With SevenNet-0 (machine-learned potential), we obtain for NiCuSn2 [Pnnm] an E_form of -0.15 eV per atom.

Calculations on Sr3Ni6P2As4 [Immm] with DFT (PBE) yield an E_form of -0.71 eV per atom.

With DFT (r2SCAN), we obtain for Cd3Se2Te [#186] an E_form of -0.67 eV per atom.

With revTPSS, we obtain for TiGe [#194] (remark: doubtful: it includes the strain energy of another functional's geometry) an E_form of -0.13 eV per atom.

With DFT (r2SCAN), we obtain for AgAlS2 [#156] (remark: doubtful: it includes the strain energy of another functional's geometry) an E_form of -0.85 eV per atom.

With LAK, we obtain for BaSr2Hf3O9 [P-3m1] (remark: doubtful: it includes the strain energy of another functional's geometry) an E_form of -3.74 eV per atom.

Calculations on ordered Si0.5Sn0.5 [#6] with PET-OMat-S (machine-learned potential) yield an E_form of 0.18 eV per atom.

Calculations on ScGaP2 [#166] with DFT (PBEsol) yield an E_form of -0.62 eV per atom.

With PET-OMat-S (machine-learned potential), we obtain for LiCuBr2 [#115] (remark: doubtful: it includes the strain energy of another functional's geometry) an E_form of -0.97 eV per atom.

Calculations on SiSeBr2 [#12] with DFT (LDA) (remark: doubtful: it includes the strain energy of another functional's geometry) yield an E_form of -0.30 eV per atom.

With DFT (PBE), we obtain for CdZn2In2O6 [#160] (remark: doubtful: it includes the strain energy of another functional's geometry) an E_form of -1.38 eV per atom.

With PET-MAD-S 1.6 (machine-learned potential), we obtain for ZrTi3Si8 [Amm2] an E_form of -0.56 eV per atom.

With RPBE, we obtain for ZrC [#194] an E_form of -0.78 eV per atom. Experimentally, ZrC (B1, Fm-3m) has a formation enthalpy of -196.6 kJ/mol, or -1.019 eV/atom (298 K).

Calculations on CuOsCa2O6 [Fm-3m] with DFT (r2SCAN) (remark: doubtful) yield an E_form of -1.83 eV per atom.

Calculations on ordered Ga0.5Al0.5P0.5Sb0.5 [#160] with DFT (r2SCAN) (remark: doubtful: it includes the strain energy of another functional's geometry) yield an E_form of -0.39 eV per atom.

With MACE-MPA-0 (machine-learned potential), we obtain for CaAg4As2 [#166] an E_form of -0.29 eV per atom.

Calculations on In3P2As [Imm2] with DFT (PBEsol) yield an E_form of -0.20 eV per atom.

With DFT (LDA), we obtain for Ba2LaAu3O7 [#47] (remark: doubtful: it includes the strain energy of another functional's geometry) an E_form of -1.76 eV per atom.

With DFT (PBEsol), we obtain for sapphire (Al2O3) (remark: doubtful: it includes the strain energy of another functional's geometry) an E_form of -3.15 eV per atom. In experiments on it, the formation enthalpy is -1675.7 kJ/mol (rhombohedral, 298 K).

With SevenNet-0+D3(BJ) (machine-learned potential), we obtain for orthorhombic BiF3 an E_form of -2.46 eV per atom. Experiment gives it a formation enthalpy of -899.6 kJ/mol (solution calorimetry).

With PET-OMat-S (machine-learned potential), we obtain for Ge2SiN4 [#160] an E_form of -0.29 eV per atom.

With MACE-MPA-0 (machine-learned potential), we obtain for Au7GeSi [#156] an E_form of 0.09 eV per atom.

With WC, we obtain for NbZr2TiO8 [#82] an E_form of -3.24 eV per atom.

Calculations on ScLuAl2O6 [#121] with MACE-MPA-0+D3(BJ) (machine-learned potential) yield an E_form of -3.44 eV per atom.